DFT results

[PBEsol] CoPd (space group R-3m), (10-10) plane strained biaxially by -0.75%: density of electronic states g(E) within roughly 0.2 eV on either side of the Fermi level = 1.091 states/eV per atom, mean carrier speed at the Fermi energy = 3.566 10⁵ m/s, spin polarisation in the vicinity of the Fermi level = -74.40 %, maximum atom-resolved spin moment = 1.975 Bohr magnetons, strain-induced change in total energy = 1.679 meV atom⁻¹, average in-plane normal stress (+ tensile, − compressive) = -2.846 GPa; vs expt.: unstrained CoPd (alloy, Fm-3m): ordered moment = 2 μB (for Co, neutron diffuse scattering)
[TPSS] InGa2SbAs2 (space group P3m1) (remark: doubtful: it includes the strain energy of another functional's geometry): enthalpy of formation = -0.2 eV per atom
[PBE] Hf5CrRu10B4 (space group P4/m): magnetization M = 0.0 μ_B/atom
[LDA] Ge5C3 (space group P3m1): density of electronic states g(E) within roughly 0.2 eV on either side of the Fermi level = 0.320 states/eV per atom